First-principles data

crystal  symmetry  case  observed  functional  result
Rb2WCl6  Fm-3m, No. 225  -  a = 10 Å (K2PtCl6 type, X-ray powder diffraction)  PBE  density ρ 3.528 g/cm³; average nearest-neighbor distance 2.660 Å; length of lattice vector a 10.22 Å; average nearest-neighbor distance at the 12-coordinate Rb site 3.618 Å
Li2TaNbO6  C2  -  -  PBEsol  density ρ 5.351 g/cm³; average nearest-neighbor distance 1.979 Å
silver aluminum telluride (AgAlTe2)  R-3m, No. 166  -  -  PBE  density ρ 6.465 g/cm³; average nearest-neighbor distance 2.889 Å; length of lattice vector a 4.092 Å; c-axis lattice parameter 20.72 Å; average nearest-neighbor distance at the 6-coordinate Ag site 3.008 Å
AgCd2AlO4  P2/m  -  -  PBEsol  density ρ 7.399 g/cm³; average nearest-neighbor distance 2.100 Å; length of lattice vector a 5.629 Å; cell length b 3.000 Å; c-axis lattice parameter 5.664 Å; lattice angle β of the conventional cell 96.26 °
HfNb4C5  R-3m  -  -  PBEsol  density ρ 9.019 g/cm³; average nearest-neighbor distance 2.231 Å; length of lattice vector a 3.167 Å; c-axis lattice parameter 38.80 Å; average nearest-neighbor distance at the 6-coordinate Nb site 2.231 Å
BaGaSnH  P3m1  -  -  PBE  density ρ 5.505 g/cm³; average nearest-neighbor distance 2.235 Å; length of lattice vector a 4.598 Å; c-axis lattice parameter 5.385 Å; average nearest-neighbor distance at the 3-coordinate Ba site 2.696 Å
BaSrHf2O6  Fm-3m, No. 225  -3% biaxial strain parallel to (001)  -  PBEsol  density ρ 8.340 g/cm³; average nearest-neighbor distance 2.190 Å; distance from strontium to the closest atom in its first coordination shell 2.836 Å; largest Sr–ligand distance in the first coordination shell 2.902 Å; (001) out-of-plane strain 1.486 %
LaAg2In  Fm-3m  -1.5% biaxial strain in the (110) plane  -  r²SCAN  density ρ 8.458 g/cm³; average nearest-neighbor distance 3.057 Å; distance from indium to the closest atom in its first coordination shell 3.043 Å; largest In–ligand distance in the first coordination shell 3.168 Å; (110) out-of-plane strain 1.770 %
LaSc3N4  Cmmm, No. 65  Imma site ordering, fraction of unlike pairs = 42%  -  PBE  density ρ 5.139 g/cm³; average nearest-neighbor distance 2.320 Å; length of lattice vector a 6.733 Å; cell length b 9.488 Å; c-axis lattice parameter 3.336 Å
zincblende gallium arsenide  -  +3% biaxial strain parallel to (001)  unstrained GaAs (zincblende, F-43m): density = 5.32 g/cm³ (300 K)  r²SCAN  density ρ 5.110 g/cm³; average nearest-neighbor distance 2.482 Å; distance from gallium to the closest atom in its first coordination shell 2.482 Å; largest Ga–ligand distance in the first coordination shell 2.482 Å; (001) out-of-plane strain -2.606 %
CsCl-type ScPt  -  -  a = 3.268 Å  PBEsol  density ρ 11.48 g/cm³; average nearest-neighbor distance 2.826 Å; length of lattice vector a 3.263 Å; average nearest-neighbor distance at the 8-coordinate Pt site 2.826 Å
molybdenum disilicide (MoSi2)  Fm-3m, No. 225  -  MoSi2 (C11, tetragonal, I4/mmm): density = 6.24 g/cm³ (X-ray)  PBEsol  density ρ 5.181 g/cm³; average nearest-neighbor distance 2.511 Å; length of lattice vector a 5.799 Å; min. NN distance for Mo 2.511 Å